Computed values

Formula, Symmetry, Method, Result, experiment
B1 RbF, -, r2SCAN+D3, effective isotropic shear modulus μ 14.5 GPa; isotropic modulus of elasticity E 37.8 GPa; Poisson coefficient ν in the isotropic approximation 0.303; single-crystal elastic constant C11 70.1 GPa; single-crystal elastic constant C12 12.9 GPa; single-crystal elastic constant C13 12.9 GPa, "shear modulus = 12.7 GPa (single crystal, Voigt-Reuss-Hill average of single-crystal constants), Young's modulus = 33.35 GPa (NaCl structure, polycrystal, 298 K, Voigt-Reuss-Hill average of single-crystal constants, from single-crystal elastic constants), Poisson's ratio = 0.299 (rock salt, 295 K, Hill average of single-crystal constants, ultrasonic pulse), C11 = 55.3 GPa (295 K), C12 = 14 GPa (295 K)"
marcasite-type FeSe2, -, r2SCAN, single-crystal elastic constant C33 246 GPa; single-crystal elastic constant C44 78.8 GPa; single-crystal elastic constant C66 117 GPa, -
Pb2V2O5(SeO3)2, P-1, HSE06+D3, heat of formation -1.6 eV atom⁻¹, -
cubic AlP, -, PBE+D3, ε(0) 10, static permittivity = 9.8 (300 K)
intermetallic Co2VGa, No. 225, PBE, magnetization M 0.5 μB per atom, saturation moment per atom = 0.48 μB
3C-SiC, No. 216, revTPSS, single-crystal elastic constant C33 388 GPa; single-crystal elastic constant C44 246 GPa; single-crystal elastic constant C66 246 GPa, "C44 = 256 GPa (β, single crystal, 298 K)"
rhenium boride Re3B, No. 63, RPBE, a-axis length 2.916 Å; b-axis length 9.430 Å; c lattice constant 7.362 Å, "a = 2.89, b = 9.313, c = 7.258 Å (diffraction, on the paper's own axes)"
C1 Co1 O3, No. 167, vdW-DF3-opt2, a-axis length 4.653 Å; c lattice constant 14.692 Å, "a = 4.66, c = 15.08 Å (G0_1 type)"